RuBe<sub>4</sub>Si (F-43m) was studied in DFT-r2SCAN, where its volume equals 8.9 Å^3/atom. Li<sub>2</sub>BaGeS<sub>4</sub> (I-42m) was studied in DFT-r2SCAN, where its volume equals 22.6 Å^3/atom. BaC<sub>7</sub> (Cmmm) was studied in DFT-r2SCAN, where its volume equals 12.5 Å^3/atom. Within DFT-r2SCAN, Os<sub>3</sub>B (R-3c) is found to have a volume of 12.6 Å^3/atom. Within r2SCAN+rVV10, Al<sub>7</sub>Sn<sub>2</sub>GeSiSb<sub>7</sub> (P3m1) is found to have a volume of 28.9 Å^3/atom. CoAl<sub>2</sub> (Fm-3m) was studied in DFT-PBEsol, where its volume equals 14.7 Å^3/atom. V2TcFe (Fm-3m) was studied in DFT-r2SCAN, where its volume equals 13.1 Å^3/atom. Pd<sub>2</sub>Pt (C2/m) was studied in optB86b-vdW, where its volume equals 15.0 Å^3/atom. Ba<sub>2</sub>CaLa<sub>2</sub>Ce<sub>3</sub>O<sub>12</sub> (Amm2) was studied in DFT-r2SCAN, where its volume equals 16.4 Å^3/atom. Rb3ReO5 (P21) was studied in DFT-r2SCAN, where its volume equals 20.2 Å^3/atom. HfZrN<sub>2</sub> (P6<sub>3</sub>/mmc) was studied in DFT-r2SCAN, where its volume equals 11.9 Å^3/atom. Within r2SCAN+rVV10, Be<sub>2</sub>PH (Pmc2<sub>1</sub>) is found to have a volume of 11.1 Å^3/atom. barium metasilicate (P-1) was studied in DFT-r2SCAN, where its volume equals 16.2 Å^3/atom. Within DFT-r2SCAN, trilithium tantalate (P2/c) is found to have a volume of 9.3 Å^3/atom. In experiments on Li3TaO4 (C2/c), the volume is 9.39 Å³/atom (diffraction). Within DFT-r2SCAN, RbBa<sub>2</sub>GaSe<sub>4</sub> (Pnma) is found to have a volume of 32.0 Å^3/atom. Be<sub>5</sub>Si<sub>2</sub>N<sub>6</sub> (C222) was studied in DFT-HSE06, where its volume equals 7.5 Å^3/atom. Within r2SCAN+rVV10, KAlTaN<sub>3</sub> (Cc) is found to have a volume of 14.4 Å^3/atom. Within DFT-r2SCAN, Na<sub>4</sub>Li<sub>8</sub>Sn<sub>3</sub>Sb (P6<sub>3</sub>mc) is found to have a volume of 21.7 Å^3/atom. Within DFT-r2SCAN, chalcopyrite CuBSe<sub>2</sub> (I-42d) is found to have a volume of 16.9 Å^3/atom. CaZn<sub>3</sub>O<sub>4</sub> (Pmn2<sub>1</sub>) was studied in DFT-r2SCAN, where its volume equals 13.0 Å^3/atom. Within DFT-r2SCAN, Sc5Se6 (C2/m) is found to have a volume of 21.8 Å^3/atom. AgUS<sub>3</sub> (Pnma) was studied in DFT-r2SCAN, where its volume equals 22.6 Å^3/atom. Within DFT-r2SCAN, Heusler Ru<sub>2</sub>VGa is found to have a volume of 13.3 Å^3/atom. Within DFT-r2SCAN, Li<sub>3</sub>PtGe<sub>2</sub> (I4<sub>1</sub>/amd) is found to have a volume of 14.1 Å^3/atom.